Computed values

Within r²SCAN+rVV10, the (11-26) surface of rhombohedral GaF3 is found to have a surface energy of 1.0 J/m2.

S-site Cl (ClS) in silver titanium tin sulfide (Ag12Ti5SnS18) (space group P1) was studied in derived from HSE06, and from the study of a defect (r²SCAN+rVV10, against HSE06's band edges, with one trapped carrier's self-interaction removed), where its E_f(ionized donor, EF = E_CBM) equals 0.73 eV.

The (100) surface of SnWO4 (space group Pbcn) was studied in r²SCAN+rVV10, where its surface energy equals 0.4 J/m2.

The (131) surface of Ca5In2Pb13 intermetallic (space group P4/m) was studied in r2SCAN meta-GGA, where its surface energy equals 0.5 J/m2.

sodium nickel tantalum oxide (Na3Ni2TaO6) (space group C2/m) was studied in r²SCAN+U+rVV10 (remark: the magnetic order is undecided), where its maximum on-site magnetic moment equals 1.69 μ_B, its saturation magnetisation μ_0M_s equals 0.37 T and its energy advantage of parallel spin alignment over the best alternative arrangement equals 0.0 meV per magnetic atom.

Cd2TeS (space group P-4m2) was studied in r²SCAN+rVV10, where its bulk modulus K equals 51 GPa.

In experiments on TiB2 (P6/mmm), the formation enthalpy is -323.84 kJ/mol (AlB2 type, 298 K). Within DFT (PBEsol), AlB2-type TiB2 (space group P6/mmm) is found to have an E_f of -1.1 eV/atom.

In experiments on Ga (Cmcm), the volume is 18.68 Å³/atom (257 K, diffraction). Within r2SCAN meta-GGA, Ga-III is found to have a cell volume per atom of 18 Å³/atom.